Computed values

With DFT-PBEsol, we obtain for Sc5InN6 in P4/mmm, tetragonal an elastic modulus C44 of 149.7 GPa, a Poisson's ratio νH in the Hill approximation of 0.212, a polycrystalline P-wave velocity of 8.848 km s⁻¹, a transverse elastic wave velocity in the polycrystal of 5.347 km s⁻¹ and a θD^el of 780.9 K.

Calculations on a freestanding sheet of ordered Mo0.5W0.5Se2 with DFT-PBE yield a mean nearest-neighbor separation of 2.543 angstrom, a vertical height h between the lowest and highest atoms of 3.348 angstrom, a cell parameter a of 3.320 angstrom, a lattice parameter b of 5.751 angstrom and an average nearest-neighbor distance at the 6-coordinate W site of 2.545 angstrom.

With DFT-PBE, we obtain for α-Fe2O3 in R-3c (+1.5% biaxial strain in the (0001) plane) an E(ε) − E(0) of 3.911 meV atom⁻¹ and a mean in-plane normal stress in the tension-positive convention of 4.346 GPa.

With DFT-PBE, we obtain for VC in Fm-3m (on the lattice of TaC) an elastic modulus C44 of 135.4 GPa, a maximum site-projected spin moment of 0.000 μB, a Poisson's ratio νH in the Hill approximation of 0.137, a polycrystalline P-wave velocity of 7.166 km s⁻¹, a transverse elastic wave velocity in the polycrystal of 4.648 km s⁻¹ and a θD^el of 678.1 K. In the lab, unstrained VC (cubic, Fm-3m) shows a Poisson's ratio of 0.22.

With rev-vdW-DF2, we obtain for CdSiSe2 in P-6m2, hexagonal (uniaxially strained by -2% along [0001]) a V/N of 26 Å³/atom.

Calculations on Hf3TiNb2N6 in C2/m (+1.5% uniaxial strain along [001]) with DFT (r2SCAN) yield a N(E) within ~0.4 eV of EF of 0.345 states/eV per atom, an E(ε) − E(0) of 2.658 meV atom⁻¹ and a uniaxial normal stress (compression negative) of 5.326 GPa.

With PBE0, we obtain for CdHgSSe in P3m1, trigonal a theoretical band gap Eg of 1.1 eV.

With r2SCAN+D3(BJ), we obtain for cubic GaN (uniaxially strained by -1.5% along [111]) a V/N of 12 Å³/atom. When unstrained GaN (P63mc) is measured, the volume is 11.52 Å³/atom (diffraction).

Calculations on ZrAlFe4 in Pmma (spins ferromagnetic) with PW91 (remark: doubtful: it includes the strain energy of another functional's geometry) yield a ΔHf of -0.3 eV per atom.

With DFT-PBE, we obtain for LaFeO3 in Imma, orthorhombic (remark: doubtful: it includes the strain energy of another functional's geometry) an energy relative to the Pm-3m phase of -18.26 meV atom⁻¹.

Calculations on Ba2BiNbO6 in I4/m, tetragonal with DFT-PBE yield a hole conductivity effective mass (directional harmonic mean) of 0.376 m₀.

Calculations on a freestanding sheet of GeAsSe (uniaxially strained in-plane by +1%, normal to a shortest lattice vector) with HSE06@PBE yield an ionization energy of 6.2 eV.

With vdW-DF-cx, we obtain for a sheet of Ga2TeSe a lowest q = 0 optical phonon frequency ν_opt (minus sign if imaginary) of 45.48 1/cm.

With DFT-PBEsol, we obtain for CdSnPSb in R3m, rhombohedral a ΔHf of 0.0 eV per atom.

With LAK, we obtain for MoReSn2S8 in Pmm2, orthorhombic (uniaxially strained by -0.5% along [001]) a theoretical band gap Eg of 0.0 eV.

Calculations on Zn2LaTaN4 in I-4m2, tetragonal with PET-OMat-S (machine-learned potential) yield a lowest q = 0 optical phonon frequency ν_opt (minus sign if imaginary) of -202.4 1/cm.